DFT results

Calculations on Mg4Rb2KCsP4 in I4mm, #107 (-1% biaxial strain in the (100) plane) with evGW@r2SCAN yield a calculated Eg (direct) of 3.077 eV.
Calculations on TaLaO4 in Cmc2_1, #36 with SOGGA yield a calculated Eg (direct) of 3.558 eV.
Calculations on LiCsTeCl6 in P312, #149 with HSE06 yield a calculated Eg (direct) of 3.954 eV.
Calculations on CuCNS in P6_3mc, #186 (-1% biaxial strain in the (10-10) plane) with HSE06 yield a calculated Eg (direct) of 3.601 eV. In experiments on CuCNS (rhombohedral beta-CuCNS, R3m), the smallest direct gap is 3.84 eV (film, UV-vis absorption).
With HSE06, we obtain for Bi2O2Se in I4/mmm, #139 (+1% biaxial strain in the (100) plane) a calculated Eg (direct) of 2.041 eV, a strain energy Es of 1.708 meV atom⁻¹ and an average in-plane normal stress (+ tensile, − compressive) of 1.472 GPa.
With PBEsol+D3, we obtain for AlGa3P2As2 in P3m1, #156 (+2.4% uniaxial strain along [1-100], other dimensions held) a calculated Eg (direct) of 0.807 eV.
Calculations on Sb2O5 in Fdd2, #43 (-1% biaxial strain in the (001) plane) with CAM-B3LYP+SOC yield a calculated Eg (direct) of 5.943 eV.
With SCAN, we obtain for HgSr2Ge in Fm-3m, #225 (remark: doubtful: the gap is so narrow that the bands may be crossed or inverted) a calculated Eg (direct) of 0.288 eV.
With PBEsol, we obtain for GaK2F5 in P4/mmm, #123 a calculated Eg (direct) of 5.763 eV.
Calculations on AlGaNAs in Cc, #9 with DD-RSH-CAM yield a calculated Eg (direct) of 2.047 eV.
With DD-r2SCANH, we obtain for PtBa3O4 in I4/mmm, #139 a calculated Eg (direct) of 3.658 eV.
Calculations on Al2B3N5 in I-4m2, #119 (at 4 GPa) with r2SCAN+D4 yield a calculated Eg (direct) of 3.888 eV.